First-principles data

monoclinic PdSnSe4 (space group C2/m, #12), neutral tin vacancy, 36-atom host supercell, chemical potentials taken from the elemental phases / HSE06+D3(BJ) (remark: doubtful: it includes the strain energy of another functional's geometry) / E_form 3.63 eV
orthorhombic MgRuGa(100) surface (space group Amm2, #38), 10.5 Å thick layer / mBEEF / density of electronic states g(E) within roughly 0.2 eV on either side of the Fermi level 0.504 states/eV per atom
orthorhombic CrAl (space group Pnma, #62), chromium-site molybdenum (next to 8 Al and 6 Cr), 1 out of 16 / GGA-PBEsol / theoretical HOMO-LUMO gap 0.000 eV
trigonal Cd2ZnSe3(11-20) surface (space group P3m1, #156), 6.3 Å thick layer / r²SCAN / conduction band minimum below the vacuum level 3.90 eV
tetragonal RhCo4Ga5(110) surface (space group P4/mmm, #123), 8.2 Å thick layer / HSE / theoretical E_gap 0.00 eV
tetragonal Mn2Fe9Co5 (space group P4/mmm, #123), cobalt-site nickel (site 3 of 3), 1 out of 10 / MACE-MPA-0 (machine-learned potential) / ΔE_sub 0.33 eV
tetragonal Zr4RuPd (space group P4/mmm, #123), neutral palladium-on-ruthenium antisite defect, 24-site supercell / HSE03 / density of electronic states g(E) within roughly 0.4 eV on either side of the Fermi level 0.645 states/eV per atom
tetragonal Ta3NbV2C6 (space group P4mm, #99), neutral vanadium vacancy (site 2 of 2), 48-atom host supercell, chemical potentials taken from the elemental phases / HSE (remark: doubtful: it includes the strain energy of another functional's geometry) / E_form 4.17 eV
MnFe2Pt8 (space group C2/m) / r²SCAN / density of electronic states g(E) within roughly 0.4 eV on either side of the Fermi level 0.697 states/eV per atom / degree of spin polarisation around EF -19.16 % / maximum site-projected spin moment 4.147 μB
orthorhombic NpIr2Si2 (space group Cmme, #67), neutral iridium vacancy (5-fold site), 30-site supercell / GGA-PBEsol (remark: not the ground state) / density of electronic states g(E) within roughly 0.4 eV on either side of the Fermi level 1.649 states/eV per atom / degree of spin polarisation around EF 69.26 % / total magnetization of the cell 21 μB / maximum site-projected spin moment 3.293 μB
orthorhombic SiO2 (silica) (space group Ibam, #72) / MACE-MPA-0 (machine-learned potential) / volume 13.8 A^3/atom [experiment: SiO2 (P3221): volume = 12.55 Å³/atom (diffraction)]
orthorhombic In4Al3As4Sb3 (space group Imm2, #44), neutral arsenic vacancy (site 3 of 4), 28-site supercell / GGA-PBEsol (remark: doubtful) / total magnetization of the cell 0.278 μB / maximum site-projected spin moment 0.028 μB
tetragonal LaPtBN (space group P4/nmm, #129) / PET-OMAD-S (machine-learned potential) / G_VRH 62.06 GPa / modulus of elasticity (Hill average) 164.4 GPa / c11 249.3 GPa / c12 122.5 GPa / c13 78.85 GPa / c33 349.2 GPa
tetragonal Mg3Zr4(101) surface (space group I4/mmm, #139), 9.1 Å thick layer / HSE / theoretical E_gap 0.00 eV
monoclinic BaN3Cl (space group P2_1/m, #11), neutral nitrogen-on-chlorine antisite defect, 30-site supercell / B1WC / theoretical widest gap in the density of states around EF 2.570 eV / theoretical HOMO-LUMO gap 2.570 eV / total magnetization of the cell 2 μB / maximum site-projected spin moment 1.186 μB
monoclinic Ti4InN (space group P2_1/m, #11) / HSE / density of electronic states g(E) within roughly 0.4 eV on either side of the Fermi level 0.572 states/eV per atom
orthorhombic BiF3 (bismuth trifluoride) (space group Pnma, #62), (100) surface, 6.5 Å thick layer / r²SCAN / valence band maximum below the vacuum level 8.01 eV
trigonal AgSbTe2 (silver antimony telluride) (space group P-3m1, #164), neutral silver-on-antimony antisite defect (site 1 of 2), 36-site supercell / LDA / density of electronic states g(E) within roughly 0.4 eV on either side of the Fermi level 0.456 states/eV per atom
rhombohedral Na4BaAs2 (space group R-3m, #166), neutral arsenic vacancy, 28-site supercell / r²SCAN+D3(BJ) / total magnetization of the cell 1 μB / maximum site-projected spin moment 0.037 μB
orthorhombic GdPd2Si(100) surface (space group Pnma, #62), 3.7 Å thick layer / HISS / magnetic moment per atom 1.83 Bohr magnetons per atom
tetragonal Mg6InAl (space group P4/mmm, #123), magnesium-site silver (next to 2 Al, 2 In and 8 Mg), doped with 8.33% silver / WC / density of electronic states g(E) within roughly 0.4 eV on either side of the Fermi level 0.425 states/eV per atom
In2Ga6AsSb7 (space group P1), Sn substituting for In (site 2 of 2), 1 in 6 / HSE (remark: doubtful) / ΔE_sub 0.85 eV
Ba4Si5Ge3 (space group R3) / HSE / crystallographic density Dx 4.806 g/cm³ / ⟨dNN⟩ 2.760 Å / cell parameter a 9.589 Å / lattice parameter c 11.81 Å / mean bond length at the Si site for 3-fold coordination 2.470 Å / mean bond length at the Ge site for 3-fold coordination 2.504 Å
hexagonal CePd2Zn3 (space group P6/mmm, #191), zinc-site silver, 1 out of 18 / LDA / density of electronic states g(E) within roughly 0.4 eV on either side of the Fermi level 1.940 states/eV per atom / degree of spin polarisation around EF 40.18 % / total magnetization of the cell 4.406 μB / maximum site-projected spin moment 0.601 μB